Computed values

Ru3Ni (space group Immm), at 4.5 GPa by DFT (PBEsol) → near-Fermi-level density of states (DOS, window half-width ≈ 0.2 eV) 1.089 states/eV per atom, Fermi velocity averaged over the Fermi surface 3.509 10⁵ m/s
Ca2TiNbO6 (space group P4/mmm) by SCAN (remark: doubtful: the k-mesh, or the interpolation on it, may be too coarse) → near-Fermi-level density of states (DOS, window half-width ≈ 0.2 eV) 0.190 states/eV per atom
MgCoO2 (space group Pmmm), under biaxial strain of +2% in the (100) plane by AM05 → computed band gap E_g 0.00 eV
MgSiSb2 (space group I-42d) by DFT (PBEsol) (remark: doubtful) → ε_s 14.8
bcc wolfram by r2SCAN meta-GGA → volume 15.7 Å³ per atom; vs experiment: volume 15.85 Å³/atom (diffraction)
ordered AlP0.4As0.6 (space group R3m) by SevenNet-l3i5 (machine-learned potential) → compression modulus 75 GPa
Mo4SSe7 (space group Pm), +2% uniaxial strain along [100] by CHGNet 0.3.0+D3(BJ) (machine-learned potential) → volume 19.6 Å³ per atom
NiCoSi4 (space group P4/mmm) by DFT (PBEsol) → volume 12.6 Å³ per atom
CaPbHfTiO6 (space group Pm), at 6 GPa by DFT (PBEsol) → volume 12.3 Å³ per atom
HfZr2N3 (space group C2/m), C2/m order with 50% unlike pairs by DFT (PBE) (remark: doubtful: it includes the strain energy of another functional's geometry) → formation energy from the elements -1.86 eV atom⁻¹
ordered W0.5Mo0.5O3 (space group Fm-3m) by PET-OMat-S (machine-learned potential) → longitudinal wave speed c_L in a polycrystal 8.096 km/s, v_t (polycrystal) 4.619 km/s, Debye temperature from elastic constants 632.4 K
HfMoN2 (space group P4/nmm) by DFT (PBE) → formation energy from the elements -0.95 eV atom⁻¹